Simulation summary

Formula; Symmetry; System; Method; V/N [Å³/atom]; experiment
ordered Mg0.25Cd0.75S; No. 115; -; DFT (r2SCAN); 25; -
YAl3Ge3; No. 148; -; r2SCAN+rVV10; 22; -
ZrSi; No. 225; without spin polarization; DFT (r2SCAN); 20; ZrSi (Cmcm): volume 17.49 Å³/atom (diffraction)
Fe3Rh3Sn2; No. 47; -; DFT (r2SCAN); 15; -
Zn16Ti7SiO32; No. 12; -; r2SCANh; 11; -
hexagonal GdInO3; -; -; r2SCAN+rVV10; 14; volume 14.27 Å³/atom (273 K, diffraction)
V6MoMn; No. 123; -; DFT (r2SCAN); 13; -
MgMoO4; No. 88; -; hybrid DFT (HSE06); 11; MgMoO4 (C2/m): volume 13.23 Å³/atom (293 K, diffraction)
monoclinic Sr2CoWO6; -; -; r2SCAN+U; 12; volume 12.39 Å³/atom (diffraction)
ErSi; No. 62; -; DFT (r2SCAN); 21; ErSi (Cmcm): volume 20.49 Å³/atom (diffraction)
La23ZrAl72; P-6m2; -; DFT (r2SCAN); 22; -
chalcopyrite CdSiAs2; No. 122; -; rev-vdW-DF2; 24; -
Li2ZnGeO4; No. 7; -; hybrid DFT (HSE06); 11; -
Ba2CrN3; No. 64; -; DFT (r2SCAN); 18; -
W7Mo24Pt; No. 225; -; DFT-PBEsol; 15; -
Ca23CrHf4O32; No. 10; -; r2SCAN0; 14; -